r2SCAN+rVV10 gives orthorhombic ordered CrSeI₀.₅Br₀.₅ [Pmm2, No. 25] an electron effective mass parallel to the layers of 0.44 m0, a DOS effective mass m_d* of the conduction band of 2.7 m0, a conduction band effective density of states N_c at 300 K of 1.1e+20 per cm³, an energy distance to the next-lowest conduction band with the same spin orientation of 0.01 eV, an energy of the opposite-spin conduction band minimum above the CBM of 1.44 eV and an effective mass (holes) of 0.28 m0. r2SCAN+U predicts that monoclinic K₂Ni(CO₃)(PO₄) [P2₁/m, No. 11] has a DOS effective mass m_d* of the conduction band of 18 m0, a conduction band effective density of states N_c at 300 K of 1.9e+21 per cm³, an energy distance to the next-lowest conduction band with the same spin orientation of 0.02 eV, an effective mass (holes) of 14 m0, a density-of-states mass m_d* for holes of 11 m0 and an effective DOS N_v (T = 300 K) of 8.6e+20 per cm³. r2SCAN shifted to the HSE06 gap gives rhombohedral Rb₂U₃IrO₁₂ [R3̄m, No. 166] a theoretical excess of the optical onset over the energy gap of 0.15 eV, a threshold energy for direct absorption of 10 per micrometer of 2.23 eV, a direct optical absorption coefficient α at λ = 589 nm of 0.43 per μm and an ideal PCE at 0.5 μm absorber thickness (direct transitions only) of 25.3 %. r2SCAN+rVV10 gives orthorhombic CsHgPuS₃ [Cmcm, No. 63] a main component V_zz of the EFG tensor at Cs of 5.89 ×10²¹ V/m², a Cs-site field-gradient asymmetry parameter of 0.03, a modulus of the cesium nuclear quadrupole coupling e²Qq/h of 0.488 MHz and a position of the highest-frequency peak in the cesium NQR spectrum of 0.105 MHz. Measurements on BaBiO3 (C2/m) find a volume of 16.35 Å³/atom (diffraction). r2SCAN meta-GGA gives orthorhombic barium bismuth oxide [Imma, No. 74] a cell volume per atom of 17 Å3/atom. r2SCAN meta-GGA gives tetragonal VPt₆Zn [P4/mmm, No. 123] a C11 of 352 GPa, a C12 of 193 GPa, a C13 of 196 GPa, a C33 of 343 GPa, a C44 of 113 GPa and a C66 of 117 GPa. r2SCAN+U predicts that trigonal yttrium ferroborate [P3₁21, No. 152] has a C11 of 317 GPa, a C12 of 145 GPa, a C13 of 97.4 GPa, a C33 of 209 GPa, a C44 of 57.0 GPa and a C14 of 22.0 GPa. r2SCAN+rVV10 predicts that orthorhombic Ba₃SnO [Imma, No. 74] has a formation enthalpy of -1.7 eV/atom. r2SCAN+rVV10 gives ZrTe5 [Cmcm] an average QTAIM atomic volume of Zr of 14.6 Å³ and an average QTAIM atomic volume of Te of 37.2 Å³. r2SCAN meta-GGA gives tetragonal GdCu₂ScO₂Se₂ [P4mm, No. 99] a main component V_zz of the EFG tensor at O of -2.04 ×10²¹ V/m², an O-site field-gradient asymmetry parameter of 0.44, a modulus of the oxygen nuclear quadrupole coupling e²Qq/h of 1.26 MHz and a position of the highest-frequency peak in the oxygen NQR spectrum of 0.366 MHz. r2SCAN meta-GGA gives LaPdAgSn2 [I-4m2] an occupation n_4d per Ag atom of 9.8, a DOS-weighted average of E − E_F over occupied Ag 4d states of -5.35 eV, an occupation n_5s per Sn atom of 1.4, a DOS-weighted average of E − E_F over occupied Sn 5s states of -7.77 eV, an occupation n_5p per Sn atom of 2.9 and a DOS-weighted average of E − E_F over occupied Sn 5p states of -2.76 eV. r2SCAN meta-GGA gives tetragonal AcBiV₂O₈ [I4̄m2, No. 119] an average QTAIM atomic volume of Bi of 17.2 Å³, an average QTAIM atomic volume of Ac of 20.4 Å³, an average QTAIM atomic volume of V of 7.6 Å³ and an average QTAIM atomic volume of O of 16.4 Å³. r2SCAN meta-GGA predicts that orthorhombic PdTeO₄ [Pbcn, No. 60] has a formation enthalpy of -0.7 eV/atom. r2SCAN+rVV10 predicts that orthorhombic MgPb₂As₂ [Cmc2₁, No. 36] has a formation enthalpy of -0.3 eV/atom. r2SCAN meta-GGA predicts that tetragonal MnFe₃Pt₁₂ [P4/mmm, No. 123] has a magnitude of the Mn spin magnetic moment with spin-orbit coupling of 4.11 μ_B, a magnitude of the Fe spin magnetic moment with spin-orbit coupling of 3.59 μ_B and a total spin magnetization with SOC of 0.14 μB per formula unit. r2SCAN meta-GGA predicts that Ca2PtIn3 [P63/mmc] has a hyperbolic bandwidth of 0.00 eV and a mean imaginary dielectric constant ε₂ due to interband transitions at wavelengths of 800 to 2500 nm of 30.